Computed values

## Mo6C5 [C2/m], +3% [100] uniaxial strain
PBEsol results
largest C–ligand distance in the first coordination shell: 2.221 Å
mean lateral strain ε_lat: -0.757 %

## stannite copper manganese tin sulfide [I-42m]
PBEsol results
density of states within about 0.2 eV of the Fermi energy: 0.163 states/eV per atom
spin polarization ratio near the Fermi energy: 26.69 %
largest on-site spin moment: 3.769 μ_B
lab value: ordered moment 4.28 μB (single crystal, for Mn, 2 K, single-crystal neutron diffraction)